DFT results

Task: estimate the rMS-RPBEl result for substitutional Sn on the As site (Sn_As) in TaNbCAs (P-3m1) (substitution level 1/8).
Answer: density of states within about 0.4 eV of the Fermi level 0.334 states/eV per atom

Task: estimate the PBEsol result for a (001)-oriented Ca5Pt2 surface (C2/c) (3.7 Å slab).
Answer: surface energy 0.73 J/m2

Q: What does PBEsol give for ErAl3C3 (P6_3/mmc)?
A: The density of states within about 0.4 eV of the Fermi level is 0.632 states/eV per atom, the spin polarisation near the Fermi level is -89.53 % and the largest spin moment on one atom is 2.752 μB.

Q: What does LDA give for a (001)-oriented Pb3S2Br2 surface (C2/m) (7.6 Å slab) (remark: doubtful: it includes the strain energy of another functional's geometry)?
A: The surface energy is 0.10 J/m2.

Q: What does SOGGA give for a neutral W antisite on the Te site (W_Te) (site 6 of 7) in WV3SeTe7 (R3m) (simulation box of 36 atoms)?
A: The density of states within about 0.4 eV of the Fermi level is 0.511 states/eV per atom, the spin polarisation near the Fermi level is -8.08 %, the net spin moment of the cell is 4.947 μB and the largest spin moment on one atom is 0.903 μB.

Task: estimate the r2SCAN result for In substituting for Cu in chalcostibite CuSbS2 (Pnma) (1 in 8).
Answer: lattice constant a 6.176 Å, lattice constant b 3.796 Å, lattice constant c 14.55 Å, mean distance from the doped site to its 4 nearest neighbours 2.478 Å and change in volume per atom 1.881 %

Task: estimate the HSE06 result for a neutral Cu vacancy in Ba2PtCuSb2 (P-6m2) (24-atom cell).
Answer: density of states within about 0.4 eV of the Fermi level 0.361 states/eV per atom

Q: What does MACE-MPA-0+D3(BJ) (machine-learned potential) give for a neutral Sn antisite on the Cl site (Sn_Cl) in rubidium tin trichloride (R-3) (30-site supercell, all Δμ = 0 relative to the elemental phases)?
A: The formation energy is 4.43 eV.

Measurements on GaAsO4 (C2221) find a = 7.059, b = 7.089, c = 7.098 Å (powder X-ray diffraction, on the paper's own axes). Measurements on GaAsO4 (hexagonal, P3121) find a density of 4.2 g/cm³.
Q: What does r2SCAN give for gallium arsenate (C222_1)?
A: The lattice constant a is 7.047 Å, the lattice constant b is 7.065 Å, the lattice constant c is 7.144 Å, the density is 3.896 g/cm³, the mean distance to the nearest neighbour is 1.708 Å and the shortest distance between two atoms is 1.684 Å.

Q: What does SG4 give for substitutional Pb on the Mg site (Pb_Mg) in Mg2LaInSi (I4mm) (substitution level 1/10)?
A: The density of states within about 0.4 eV of the Fermi level is 0.481 states/eV per atom.

Q: What does HLE17 give for a (110)-oriented NiAl5 surface (P4/mmm) (7.9 Å slab)?
A: The work function is 5.16 eV.

Q: What does HSE06 give for the (111) face of cubic diamond (carbon) (H-capped slab of thickness 10.3 Å)?
A: The ionization energy is 4.08 eV.